BiCu3O2(SeO3)2Cl francisite was studied in r²SCAN+U+rVV10, where its lattice constant a equals 6.304 Å, its lattice constant b equals 9.631 Å and its lattice constant c equals 7.202 Å. Experimentally, it has a = 6.354, b = 9.63, c = 7.22 Å (diffraction, on the paper's own axes).
Within G₀W₀@r²SCAN, demicheleite-(I) (bismuth sulfoiodide) (Pnma) (using the r2SCAN-rVV10 relaxed structure) is found to have a calculated band gap of 2.7 eV. When BiSI (Pnma) is measured, the band gap is 1.5 eV (powder, room-temperature diffuse reflectance).
slaked lime (Ca(OH)2) (P-3m1) was studied in PBEsol, harmonic, on the crystal relaxed again in that, where its highest phonon at Γ with LO-TO splitting equals 3676 cm⁻¹.
Within MS2, Magnéli phase tetratitanium heptoxide is found to have a lattice constant a of 5.622 Å, a lattice constant b of 6.888 Å, a lattice constant c of 7.169 Å, a cell angle α of 63.55 degrees, a cell angle β of 70.64 degrees and a cell angle γ of 75.03 degrees. As measured, it has a = 5.593 Å (X-ray diffraction, on the paper's own axes).
Within r2SCAN, alpha-Ti (P63/mmc) is found to have a cohesive energy of 4.65 eV per atom. In the lab, Ti (P63/mmc) shows a cohesive energy of 4.85 eV per atom (tabulated as surface binding energy, taken equal to cohesive energy).
Sc5Si3 (P63/mcm) was studied in vdW-DF2, where its formation energy equals -0.6 eV/atom. Experiment gives it a formation enthalpy of -719.1 kJ/mol (solute-solvent drop calorimetry at 1473 K).
chromium(II) fluoride (CrF2) (P21/c) was studied in SCAN, where its volume equals 13 Å³/atom. As measured, it has a volume of 12.96 Å³/atom (diffraction).
α-trimanganese tetraoxide was studied in RPBE, where its elastic constant C33 equals 98.1 GPa, its elastic constant C44 equals 41.1 GPa and its elastic constant C66 equals 24.9 GPa.
rutile manganese(II) fluoride (P42/mnm) was studied in B3LYP, where its formation energy equals -3.0 eV/atom. Experimentally, it has a formation enthalpy of -795 kJ/mol (single crystal, 298 K).
lutetium nickel borocarbide (LuNi2B2C) (I4/mmm) was studied in optB86b-vdW, where its elastic constant C33 equals 314 GPa, its elastic constant C44 equals 56.5 GPa and its elastic constant C66 equals 147 GPa. When it is measured, the C33 is 306.8 GPa (77 K, ultrasonic phase method), the C44 is 59.7 GPa (77 K, ultrasonic phase method) and the C66 is 157.1 GPa (77 K, ultrasonic phase method).
ScNi2 (Fd-3m) was studied in AM05, where its formation energy equals -0.5 eV/atom. When ScNi2 (Fd-3m) is measured, the formation enthalpy is -129 kJ/mol (powder, direct synthesis calorimetry).
Within B3LYP, Na3Li(SO4)2·6H2O (R3c) is found to have a bulk modulus of 30 GPa.